Simulation summary

## rhombohedral Mn3W3Si2 [R32, no. 155]
DFT-LDA results
density of states within about 0.4 eV of the Fermi energy: 0.850 states/eV per atom

## CrS [P63/mmc], on the lattice of CrSe
MACE-MPA-0 (machine-learned potential) results
remark: without LO-TO splitting
highest Γ-point phonon frequency: 216 cm-1

## monoclinic ordered BePbP1.5Sb0.5 [C2, no. 5], on the lattice of Be2Sn2P3Sb
DFT (PBEsol) results
remark: without LO-TO splitting
highest Γ-point phonon frequency: 633 cm-1

## monoclinic ordered C2Si0.5Ge2.5 [Cm, no. 8]
GFN1-xTB (tight binding) results
volume per atom: 14.4 Å³ per atom

## trigonal Mg2Al2S2Se3 [P-3m1, no. 164]
DD-RSH-CAM results
theoretical bandgap energy: 2.94 eV

## tetragonal LiNi2P2 [I4/mmm, no. 139], +4.5% biaxial strain in the (001) plane
HSE06 hybrid DFT results
density of states within about 0.2 eV of the Fermi energy: 0.364 states/eV per atom
energy relative to the unstrained structure: 28.90 meV atom⁻¹
direction-averaged in-plane stress σip (positive for tension): 7.047 GPa

## Hf4Zr2TiCrN4 [Imm2]
DFT-LDA results
magnetic moment: 0.00 μ_B/atom

## orthorhombic PtCd5 [Cmmm, no. 65], on the lattice of PtAu5
AM05 results
density of states within about 0.2 eV of the Fermi energy: 0.234 states/eV per atom

## ScCo2Sn [Fm-3m], at 10 GPa
HSE06 hybrid DFT results
magnetic moment: 0.67 μ_B/atom
experiment: ScCo2Sn (Fm-3m) at ambient pressure: saturation moment per atom 0.255 μB (at 4.2 or 5 K)

## tetragonal BiInO2S [P4mm, no. 99]
DFT-LDA results
remark: without LO-TO splitting
highest Γ-point phonon frequency: 542 cm-1

## rutile-type ZrO2, +1% biaxial strain in the (001) plane
rigid-ion Morse (force field) results
volume per atom: 13.0 Å³ per atom
experiment: unstrained ZrO2 (P21/c): volume 11.73 Å³/atom (298 K, diffraction)

## cubic ScAuIn [F-43m, no. 216]
r2SCAN meta-GGA results
formation energy per atom: -0.70 eV per atom

## trigonal ordered GaTe0.25S0.75 [P3m1, no. 156], -0.75% biaxial strain in the (0001) plane
r²SCAN+D3(BJ) results
remark: doubtful
c lattice constant: 15.94 Å

## chalcopyrite-type CuPN2, -3.6% uniaxial strain along [001]
LDA+U results
⟨ε∞⟩: 5.962
direction-averaged n(0): 2.442
birefringence (ne − no): -0.050

## ZrMoN [P4/nmm], at 4 GPa
DFT (PBEsol) results
volume per atom: 13.0 Å³ per atom

## rhombohedral Cs2MgC2O6 [R-3m, no. 166]
r2SCAN meta-GGA results
remark: doubtful: it relaxed to a cell whose proportions differ from the given one's by over 8%
lowest zone-centre optic mode frequency (negative when imaginary): 54.98 cm-1

## tetragonal Pt2Cu2Al [I4/mmm, no. 139]
PET-OMat-S (machine-learned potential) results
bulk elastic modulus: 172 GPa

## tetragonal CeAu2Si2 [I4/mmm, no. 139]
PBEsol+SOC results
density of states within about 0.2 eV of the Fermi energy: 1.716 states/eV per atom
max. atomic spin moment ms: 0.499 Bohr magnetons
largest single-atom μ_orb (magnitude): 0.484 Bohr magnetons
experiment: ordered moment 1.29 μB (for Ce, neutron diffraction)

## trigonal Sn3NbGa2N2 [P3m1, no. 156]
DFT (PBEsol) results
volume per atom: 18.6 Å³ per atom

## monoclinic Co2As2O7 [C2/m, no. 12], at 15 GPa
r2SCAN meta-GGA results
volume per atom: 10.6 Å³ per atom
experiment: Co2As2O7 (P-1) at ambient pressure: volume 11.81 Å³/atom (295 K, diffraction)

## cubic VCu3 [Pm-3m, no. 221]
WC results
remark: without LO-TO splitting
highest Γ-point phonon frequency: 265 cm-1

## rhombohedral Ti3O [R-3c, no. 167], on the lattice of Zr3O
PET-MAD-S 1.6 (machine-learned potential) results
remark: without LO-TO splitting
highest Γ-point phonon frequency: 291 cm-1

## trigonal W5AlN6 [P3m1, no. 156]
PET-OMat-S (machine-learned potential) results
volume per atom: 11.7 Å³ per atom

## orthorhombic Ga [Cmcm, no. 63]
PET-OMAD-S (machine-learned potential) results
lowest zone-centre optic mode frequency (negative when imaginary): 39.64 cm-1

## tetragonal MgZr2Ga [P4/mmm, no. 123]
DFT (PBEsol) results
elastic stiffness coefficient c33: 125.8 GPa
elastic stiffness coefficient c44: 83.19 GPa
Drude plasma energy ħω_p averaged over directions: 4.431 eV
in-plane Drude plasma frequency: 4.954 eV
⟨ρλ⟩ (orientational average): 11.18 10⁻¹⁶ Ω m²
ρλ perpendicular to the c-axis: 9.044 10⁻¹⁶ Ω m²

## tetragonal Li2ZnGeTe4 [I-42m, no. 121]
TASK results
average electron effective mass: 0.30 m_e

## L12 Pt3Al, +0.8% biaxial strain in the (110) plane
r²SCAN+SOC results
density of states within about 0.2 eV of the Fermi energy: 0.622 states/eV per atom
average Fermi velocity: 3.607 10⁵ m/s
energy relative to the unstrained structure: 2.429 meV atom⁻¹
direction-averaged in-plane stress σip (positive for tension): 3.289 GPa

## monoclinic MgV2O6 [C2/m, no. 12], +1.6% biaxial strain in the (001) plane
DFT (PBEsol) results
remark: doubtful: this method may have relaxed the cell to another structure than the given one
lowest zone-centre optic mode frequency (negative when imaginary): 76.51 cm-1
⟨ε∞⟩: 4.052

## orthorhombic ordered AlAs0.4Sb0.6 [Imm2, no. 44]
r2SCAN meta-GGA results
volume per atom: 26.7 Å³ per atom

## Rh2ZnGe [P4/mmm]
HSE06 hybrid DFT results
lowest zone-centre optic mode frequency (negative when imaginary): 91.35 cm-1

## Ca4LaB3O10 [Cm], at 5 GPa
DFT (PBEsol) results
theoretical minimum direct band gap: 4.550 eV

## tetragonal Cu2CdSiSe4 [I-42m, no. 121]
HSE06 hybrid DFT results
volume per atom: 22.7 Å³ per atom